Ta5TiC6 (space group Cmmm) (-1.5% uniaxial strain along [100]) was studied in GGA-PBEsol, where its ΔE vs. the undeformed cell equals 5.532 meV/atom and its σ_uniaxial (tensile > 0) equals -10.85 GPa.
LaScSi₂O₇ (space group C2) was studied in GGA-PBEsol, where its mean distance d_avg of the 6 nearest atoms from the La site equals 2.421 angstrom.
RbMgScN₂ (space group P4̄m2) was studied in r²SCAN, where its hole effective mass (harmonic mean over directions) equals 1.612 m_e.
Within GGA-PBE, ordered Sn₀.₁₂₅Ge₀.₈₇₅ (space group P3m1) is found to have a shear modulus (VRH average) of 37.28 GPa, a Hill-averaged Young's modulus of 91.06 GPa, a C11 of 106.5 GPa, a C12 of 33.03 GPa, a C13 of 21.71 GPa and a C33 of 124.2 GPa.
Within GGA-PBEsol, TiIn (space group P6̄m2) (remark: doubtful: it includes the strain energy of another functional's geometry) is found to have a ΔHf of -0.05 eV/atom.
Within PET-MAD-S 1.6 (machine-learned potential), AgInSn (space group Cm) (remark: doubtful) is found to have an atomic volume of 22.8 A^3/atom.
ordered Bi₂Se₁.₅Te₁.₅ (space group Pm) (+1.5% equibiaxial strain in (001)) was studied in PBE+D3 (remark: doubtful: the k-points may have missed a band edge, or a crossing of bands), where its electron effective mass equals 0.14 m_e.
Ba₈Pb₂AsP (space group Amm2) was studied in GGA-PBE, where its atomic volume equals 42.7 A^3/atom.
Within GGA-PBE, K₂MgCrF₆ (space group I4/mmm) is found to have a net spin moment of 0.40 Bohr magnetons per atom.
CoNi₃Si₄ (space group R3) was studied in r²SCAN (remark: doubtful: it includes the strain energy of another functional's geometry), where its ΔHf equals -0.42 eV/atom.
tetragonal trizinc diphosphide (+1% equibiaxial strain in (001)) was studied in PET-OMat-S+D3(BJ) (machine-learned potential), where its atomic volume equals 18.1 A^3/atom. When unstrained Zn3P2 (P42/nmc) is measured, the volume is 18.59 Å³/atom (diffraction).
Fe9PtNi2 (space group P4/mmm) (at 5 GPa) was studied in GGA-PBEsol, where its net spin moment equals 1.96 Bohr magnetons per atom.